{"formula": "InGaAl3N5", "sg": "R3m", "xc": "PBE", "mean atomic volume [Å3/atom]": 11.9}
{"formula": "A15 Nb3Ge", "observed": "volume = 17.25 Å³/atom (diffraction)", "xc": "PBEsol", "mean atomic volume [Å3/atom]": 16.6}
{"formula": "Zn2TiSnO6", "sg": "C2/m", "xc": "MACE-MPA-0 (machine-learned potential)", "mean atomic volume [Å3/atom]": 12.7}
{"formula": "SnGe", "sg": "R-3m", "xc": "PBE", "DOS within ~0.2 eV of E_F [states/eV per atom]": 0.192, "Fermi velocity averaged over the Fermi surface [10⁵ m/s]": 5.213}